## monoclinic K2NaInBr4 in P2/m, neutral potassium vacancy (site 2 of 2), pure-element reservoirs, 32-atom supercell
HSE06 results
remark: doubtful: it includes the strain energy of another functional's geometry
energy of formation: 3.64 eV

## tetragonal LaSb in P4/mmm, (110) facet, 8.8-Å-thick slab
LDA results
remark: doubtful: it includes the strain energy of another functional's geometry
γ_surf: 0.85 J/m^2

## HfS2 in R-3m, sheet, 2 layers
r2SCAN+rVV10 results
EA: 5.19 eV

## rhombohedral MgAu4Zn2Al in R-3m
PET-OMat-S (machine-learned potential) results
incompressibility: 97 GPa

## Mg3BN3 in P63/mmc, Au substituting for B, 1 in 6
r2SCAN results
substitution energy: 5.43 eV

## orthorhombic P2S3 in Pmn21, arsenic-on-phosphorus substitution, substitution level 1/16
SCAN+rVV10 results
remark: doubtful: it includes the strain energy of another functional's geometry
substitution energy: 0.06 eV

## monoclinic Ba2In3Bi2 in C2/m, (100) facet, 17.3-Å-thick slab
HSE12s results
remark: doubtful: it includes the strain energy of another functional's geometry
γ_surf: 0.36 J/m^2

## orthorhombic MgSeO4 in Pnma, zinc-on-magnesium substitution, substitution level 1/8
PBEsol results
substitution energy: 3.13 eV

## orthorhombic CaPtAl in Pbcm, (010) facet, 15.1-Å-thick slab
r2SCAN results
γ_surf: 1.37 J/m^2

## tetragonal CaY2As2 in P4/mbm, (100) facet, 11.6-Å-thick slab
r2SCAN+D3(BJ) results
γ_surf: 1.62 J/m^2

## rhombohedral Tl2ZrBr6 in R-3, atomically thin sheet, layer number N = 1
HISS+SOC results
ionisation energy: 7.69 eV

## tetragonal PuPb2 in I41/amd, neutral native lead interstitial, 24-atom cell, Pb-rich growth conditions
PET-OMat-S (machine-learned potential) results
remark: doubtful: the cell, or its vacuum, may be too small for this result
energy of formation: 1.83 eV

## monoclinic Sc5ZrP6 in C2/m, neutral zirconium on the scandium site (site 2 of 3), pure-element reservoirs, 36-atom supercell
r2SCAN results
energy of formation: 0.25 eV

## β-PbO2 in P42/mnm, (100) facet, 7.5-Å-thick slab
r2SCAN results
EA: 7.13 eV

## orthorhombic TiCo2NiSi2 in Pmn21, (100) facet, 7.2-Å-thick slab
HISS results
vacuum work function: 4.80 eV

## tetragonal HfCoIn5 in P4/mmm, cadmium-on-indium substitution (12-fold site), substitution level 1/20
LDA results
density of states N(E) averaged over approximately E_F ± 0.4 eV: 0.471 states/eV per atom

## tetragonal Mg5IrPd4 in P4/mmm, (101) facet, 9.3-Å-thick slab
r2SCAN results
density of states N(E) averaged over approximately E_F ± 0.2 eV: 0.377 states/eV per atom

## orthorhombic NaP in P212121, (001) facet, 5.0-Å-thick slab
r2SCAN results
γ_surf: 0.34 J/m^2

## monoclinic Pb3Sn2S2Te3 in Cm, (010) facet, 8.7-Å-thick slab
rev-vdW-DF2 results
ionisation energy: 4.73 eV

## Sn3PtS7Se in Cm, In substituting for Sn (next to 6 S), 1 in 6
r2SCAN results
lattice parameter a: 12.54 angstrom
b: 7.473 angstrom
cell length c: 7.298 angstrom
avg. dopant–NN distance (6 neighbors): 2.621 angstrom
change in cell volume per atom: 0.457 %

## orthorhombic Sc4Ga3Ge in Pmm2, neutral scandium vacancy (next to 5 Ga and 2 Ge), pure-element reservoirs, 32-atom supercell
HSE06 results
remark: doubtful: it includes the strain energy of another functional's geometry
energy of formation: 3.07 eV

## monoclinic KTaO3 in C2/c, barium-on-potassium substitution, substitution level 1/8
DD-r2SCANH results
computed largest energy gap near the Fermi level: 3.803 eV
computed energy of the lowest unoccupied state relative to the highest occupied state: 3.013 eV
total spin moment per cell: 1 μ_B
largest local magnetic moment (spin contribution): 0.230 μ_B
measured: undoped KTaO3 (Pm-3m): band gap = 3.6 eV (powder, diffuse reflectance absorption spectroscopy)

## orthorhombic Mn2Ni in Pnma
r2SCAN results
density of states N(E) averaged over approximately E_F ± 0.4 eV: 1.043 states/eV per atom
spin polarization P close to the Fermi level: 9.64 %
largest local magnetic moment (spin contribution): 3.194 μ_B

## orthorhombic TiIrO4 in Pmn21, neutral titanium on the iridium site, supercell size: 48 atoms
EV93 results
density of states N(E) averaged over approximately E_F ± 0.4 eV: 0.280 states/eV per atom

## tetragonal YFe2Ge2 in I4/mmm, (100) facet, 3.9-Å-thick slab
PBEsol+DMFT results
largest persistent d-electron local moment in the paramagnet: 1.196 μ_B
largest instantaneous d-shell moment m_inst: 2.052 μ_B
quasiparticle mass renormalisation: 2.789

## hexagonal CaY3 in P-6m2, (11-20) facet, 7.2-Å-thick slab
HSE06 results
computed band gap: 0.00 eV

## Sr3SbBr3 in Pm-3m, Bi substituting for Sb, 1 in 4
PBEsol results
computed largest energy gap near the Fermi level: 1.372 eV
computed energy of the lowest unoccupied state relative to the highest occupied state: 1.372 eV

## tetragonal Zr4PtGa in I422
r2SCAN results
formation energy per atom: -0.66 eV/atom

## hexagonal ScCu3Ga2 in P63/mmc, (10-10) facet, 3.6-Å-thick slab
LDA results
remark: doubtful: it includes the strain energy of another functional's geometry
γ_surf: 1.68 J/m^2

## HfZrAsP in P-3m1, (11-20) surface, 9.2 Å film
r2SCAN results
density of states N(E) averaged over approximately E_F ± 0.2 eV: 0.421 states/eV per atom

## Co2Pt, (110) surface slab, slab thickness ca. 7 Å, Miller indices {100} referred to the underlying cubic lattice
AM05 results
density of states N(E) averaged over approximately E_F ± 0.2 eV: 1.151 states/eV per atom
spin polarization P close to the Fermi level: -60.34 %
largest local magnetic moment (spin contribution): 1.882 μ_B

## monoclinic LaYSc2O8 in Cm
HSE06+BSE results
remark: doubtful
E_B of the lowest-lying direct exciton: 1.245 eV
optical gap (lowest bright exciton): 3.989 eV